Computed values

| Crystal | Space group | System | Theory | Remark | Result | measured |
|---|---|---|---|---|---|---|
| ilmenite-type ZnSiO3 | R-3 | Ge substituting for Zn, 1 in 8 | HSE06 | - | calculated widest DOS gap near the Fermi level EF 3.527 eV; calculated energy gap between occupied and unoccupied states 3.527 eV | - |
| Sb4STe5 | Pm | As atom occupying a Te lattice site (As_Te) (site 2 of 5), on 1 of 20 sublattice sites | optB88-vdW | - | calculated widest DOS gap near the Fermi level EF 0.274 eV; calculated energy gap between occupied and unoccupied states 0.000 eV | - |
| alpha-BiI | - | - | LDA | - | calculated widest DOS gap near the Fermi level EF 0.459 eV; calculated energy gap between occupied and unoccupied states 0.459 eV | band gap 0.17 eV (roughly, a direct gap, at 80 K, by angle-resolved photoemission, on a single crystal) |
| CuC3NH4I | - | neutral antisite N on the C sublattice (N_C) (next to 1 H) in a sheet, supercell of 40 atoms | HISS | - | calculated widest DOS gap near the Fermi level EF 2.325 eV; calculated energy gap between occupied and unoccupied states 2.325 eV; total spin magnetic moment of the cell 1 μ_B; maximum spin magnetic moment on a single atom 0.267 μ_B | - |
| Ga5BAs6 | P1 | Al atom occupying a B lattice site (Al_B), on 1 of 4 sublattice sites | HSE06 | - | calculated widest DOS gap near the Fermi level EF 1.248 eV; calculated energy gap between occupied and unoccupied states 1.248 eV | - |
| Rb2NaScBr6 | I4/m | - | HSE06 | - | calculated widest DOS gap near the Fermi level EF 4.635 eV; calculated energy gap between occupied and unoccupied states 4.635 eV | - |
| orthorhombic Cd2SnO4 | - | Ge atom occupying a Sn lattice site (Ge_Sn), on 1 of 4 sublattice sites | HSE06 | - | calculated widest DOS gap near the Fermi level EF 2.140 eV; calculated energy gap between occupied and unoccupied states 2.140 eV | - |
| ScTl2InBr6 | R3 | - | HSE06 | - | calculated widest DOS gap near the Fermi level EF 3.459 eV; calculated energy gap between occupied and unoccupied states 3.459 eV | - |
| InGa3N4 | P-4m2 | As substituting for N (next to 2 Ga and 2 In), 1 in 16 | HSEsol | - | calculated widest DOS gap near the Fermi level EF 0.706 eV; calculated energy gap between occupied and unoccupied states 0.706 eV | InGa3N4 (alloy, P63mc): band gap 2.55 eV (film, 105 nm, 295 K, optical transmission) |
| CdAt2 | C2/m | Zn atom occupying a Cd lattice site (Zn_Cd), on 1 of 12 sublattice sites | r2SCAN+D3(BJ) | - | calculated widest DOS gap near the Fermi level EF 1.857 eV; calculated energy gap between occupied and unoccupied states 1.857 eV | - |
| Ba2TeS4 | P21/m | Se atom occupying a S lattice site (Se_S) (site 1 of 3), on 1 of 16 sublattice sites | HSE06 | - | calculated widest DOS gap near the Fermi level EF 2.151 eV; calculated energy gap between occupied and unoccupied states 2.151 eV | - |
| double perovskite MgLa2TiO6 | - | Pb atom occupying a La lattice site (Pb_La), on 1 of 8 sublattice sites | r2SCANh | - | calculated widest DOS gap near the Fermi level EF 2.675 eV; calculated energy gap between occupied and unoccupied states 1.054 eV; total spin magnetic moment of the cell 1 μ_B; maximum spin magnetic moment on a single atom 0.186 μ_B | - |
| HgZnTe2 | P2 | Cd atom occupying a Zn lattice site (Cd_Zn) (site 2 of 2), on 1 of 6 sublattice sites | HSE06 | - | calculated widest DOS gap near the Fermi level EF 0.898 eV; calculated energy gap between occupied and unoccupied states 0.898 eV | - |
| MgVI4 | R-3m | Sc substituting for Mg, 1 in 4 | mBEEF | - | calculated widest DOS gap near the Fermi level EF 1.842 eV; calculated energy gap between occupied and unoccupied states 0.000 eV | - |
| InAl3P4 | Cm | Ga atom occupying an Al lattice site (Ga_Al) (site 3 of 3), on 1 of 18 sublattice sites | SCAN+rVV10 | - | calculated widest DOS gap near the Fermi level EF 1.931 eV; calculated energy gap between occupied and unoccupied states 1.931 eV | - |
| PbTi3O7 | P21/m | In atom occupying a Ti lattice site (In_Ti) (site 3 of 3), on 1 of 12 sublattice sites | PBEsol | doubtful: the moment doesn't fit the electron count, so bands are partly filled on this k-mesh | calculated widest DOS gap near the Fermi level EF 1.808 eV; calculated energy gap between occupied and unoccupied states 0.000 eV | - |
| BaCe2ZnS5 | I4/mcm | Se atom occupying a S lattice site (Se_S) (4-fold site), on 1 of 20 sublattice sites | HSEsol | doubtful: the cells may be in different spin or electronic states, so their differences needn't come from the stated change | calculated widest DOS gap near the Fermi level EF 1.757 eV; calculated energy gap between occupied and unoccupied states 1.757 eV | - |
| CsHF | C2/m | K atom occupying a Cs lattice site (K_Cs), on 1 of 8 sublattice sites | HSE06 | - | calculated widest DOS gap near the Fermi level EF 7.041 eV; calculated energy gap between occupied and unoccupied states 7.041 eV | - |
| ThOI2 | R3m | Y substituting for Th, 1 in 7 | HSE06+D3(BJ) | doubtful: the k-mesh, or the interpolation on it, may be too coarse | calculated widest DOS gap near the Fermi level EF 2.306 eV | - |
| Sn2PtSe6 | C2/m | - | optB88-vdW | - | calculated widest DOS gap near the Fermi level EF 0.466 eV; calculated energy gap between occupied and unoccupied states 0.466 eV | - |
| In2TeS4 | I4/m | - | HSE06 | - | calculated widest DOS gap near the Fermi level EF 2.446 eV; calculated energy gap between occupied and unoccupied states 2.446 eV | - |
| HfSe | I41md | - | HSE06 | doubtful: the k-points may have missed a band edge, or a crossing of bands | calculated widest DOS gap near the Fermi level EF 0.211 eV; calculated energy gap between occupied and unoccupied states 0.211 eV | - |
| SrPbCdO2Cl2 | Cm | - | HSE06 | - | calculated widest DOS gap near the Fermi level EF 4.037 eV; calculated energy gap between occupied and unoccupied states 4.037 eV | - |
| In3Al2N5 | R-3m | - | PBEsol+D3(BJ) | - | calculated widest DOS gap near the Fermi level EF 1.408 eV; calculated energy gap between occupied and unoccupied states 1.408 eV | Al0.40In0.60N (alloy, P63mc): optical gap 2.3 eV (film, 298 K, apparent gap, high residual carrier concentration, optical transmittance) |
| SnSe5 | C2/m | Si atom occupying a Sn lattice site (Si_Sn), on 1 of 6 sublattice sites | HISS | - | calculated widest DOS gap near the Fermi level EF 1.029 eV; calculated energy gap between occupied and unoccupied states 1.029 eV | - |
| SrLa2O4 | Fd-3m | Hf atom occupying a La lattice site (Hf_La), on 1 of 8 sublattice sites | r2SCAN | - | calculated widest DOS gap near the Fermi level EF 3.367 eV; calculated energy gap between occupied and unoccupied states 0.000 eV | - |
| Pb3O4 | Pbam | Bi substituting for Pb (site 1 of 2), 1 in 12 | HSE06 | doubtful: a hybrid seldom loses a moment, so this one has probably kept a false state from its start | calculated widest DOS gap near the Fermi level EF 0.780 eV; calculated energy gap between occupied and unoccupied states 0.000 eV; total spin magnetic moment of the cell 0.000 μ_B; maximum spin magnetic moment on a single atom 0.000 μ_B | undoped Pb3O4 (P42/mbc): band gap 2.1 eV (powder, optical) |
| NaIBr3 | P-1 | S atom occupying a Br lattice site (S_Br) (3-fold site), on 1 of 18 sublattice sites | CAM-B3LYP | doubtful | calculated widest DOS gap near the Fermi level EF 4.277 eV | - |
| Nb6Mn3O11 | P-3m1 | - | HSE06 | not the ground state | calculated widest DOS gap near the Fermi level EF 1.160 eV; calculated energy gap between occupied and unoccupied states 1.160 eV; maximum spin magnetic moment on a single atom 4.408 μ_B | - |
| B-Ta2O5 | - | Zn atom occupying a Ta lattice site (Zn_Ta), on 1 of 12 sublattice sites | HSE06 | - | calculated widest DOS gap near the Fermi level EF 2.262 eV; calculated energy gap between occupied and unoccupied states 2.069 eV; total spin magnetic moment of the cell 3 μ_B; maximum spin magnetic moment on a single atom 1.383 μ_B | undoped Ta2O5 (Amm2): band gap 4.0 eV (powder, diffuse reflectance) |
| chalcopyrite CdSnP2 | I-42d | Mg atom occupying a Sn lattice site (Mg_Sn), on 1 of 8 sublattice sites | r2SCAN | - | calculated widest DOS gap near the Fermi level EF 0.919 eV; calculated energy gap between occupied and unoccupied states 0.000 eV | undoped CdSnP2 (I-42d): band gap 1.17 eV |
| LaSe2 | P21/c | - | r2SCAN | - | calculated widest DOS gap near the Fermi level EF 0.544 eV; calculated energy gap between occupied and unoccupied states 0.544 eV | LaSe2 (P21/c): band gap 1.06 eV (film, optical transmission) |